Calculated properties

Within mBEEF, ordered Sr0.8Ca0.2S [No. 139] is found to have a computed minimum direct band gap of 3.334 eV.
Within HISS, YSeO3F [No. 11] is found to have a computed minimum direct band gap of 6.374 eV.
PdTl2Br2Cl4 [No. 139] was studied in HSE06, where its computed minimum direct band gap equals 1.873 eV.
Ba4P2O [No. 64] was studied in HISS+SOC, where its computed minimum direct band gap equals 1.833 eV.
Within HISS, a (110)-oriented SrAsH surface [No. 11] (slab thickness = 9.5 Å) is found to have a computed minimum direct band gap of 1.901 eV.
a (11-20)-oriented SrTiF6 surface [No. 166] (slab thickness = 7.2 Å) was studied in r2SCAN, where its computed minimum direct band gap equals 5.341 eV.
a (100)-oriented Sr2GaNbO6 surface [No. 87] (slab thickness = 5.5 Å) was studied in HSE06, where its computed minimum direct band gap equals 4.868 eV. In the lab, bulk Sr2GaNbO6 (I4/m) shows a band gap of 3.8 eV (powder, diffuse reflectance).
Within PBEsol+D3(BJ), ordered BiOCl0.5Br0.5 [No. 99] is found to have a computed minimum direct band gap of 2.520 eV.